Computed values

| Compound | Space group | System | Method | Remark | Result | expt. |
|---|---|---|---|---|---|---|
| chalcopyrite CuAlTe$_{2}$ | - | uniaxial strain ε = -1.2% along [110] | SevenNet-l3i5 (machine-learned potential) | without LO-TO splitting | highest zone-center phonon 312 cm⁻¹ | - |
| cubic Sr$_{2}$NiMoO$_{6}$ | - | biaxial ε$_{∥}$ = -2%, (001) plane | PET-OMat-S (machine-learned potential) | - | volume 12.3 Å³ per atom | unstrained Sr2NiMoO6 (I4/m): volume 12.16 Å³/atom (diffraction) |
| BaMn$_{2}$Ge$_{2}$O$_{7}$ | No. 63 | - | PBE+U | - | magnetic moment 0.00 μB per atom | - |
| IrNiSi | No. 216 | - | SCAN | doubtful: it includes the strain energy of another functional's geometry | formation energy 0.01 eV per atom | - |
| ordered Ga$_{0.75}$Al$_{0.25}$N | No. 8 | - | DFT-PBEsol | - | hole mass (harmonic mean over directions) 0.490 m_e | - |
| ordered MgS$_{0.625}$Se$_{0.375}$ | No. 156 | - | PET-OMat-S (machine-learned potential) | - | formation energy -1.35 eV per atom | - |
| Fe$_{2}$PtPdNi$_{4}$ | No. 38 | uniaxial strain ε = -1.5% along [001] | PET-OMat-S (machine-learned potential) | - | volume 12.3 Å³ per atom | - |
| rhombohedral Sb2SSeTe | R3m, #160 | -1.5% biaxial strain in the (0001) plane | PBE+D3(BJ) | - | energy relative to the unstrained cell 3.663 meV/atom; mean in-plane stress, positive in tension -1.451 GPa | - |
| δ′-Ti2N | I41/amd | - | PET-OMAD-S (machine-learned potential) | - | volume 12.3 Å³ per atom | volume 12.58 Å³/atom (diffraction) |
| wurtzite AlN | No. 186 | uniaxial strain ε = +1.2% along [11$\bar{2}$0] | PET-OMat-S+D3(BJ) (machine-learned potential) | - | energy relative to the unstrained cell 1.584 meV/atom; uniaxial stress, positive in tension 3.862 GPa | - |
| CaPbTi$_{2}$O$_{6}$ | No. 44 | - | DFT-PBE | - | volume 12.2 Å³ per atom | - |
| ZrTaSi2 | Pmmm | - | DFT-PBE | - | density 8.043 g/cm³; mean distance to the nearest neighbour 2.669 Å; lattice constant a 3.735 Å; lattice constant b 3.812 Å; lattice constant c 4.761 Å; mean distance from the Ta site to its 12 nearest neighbours 2.915 Å | - |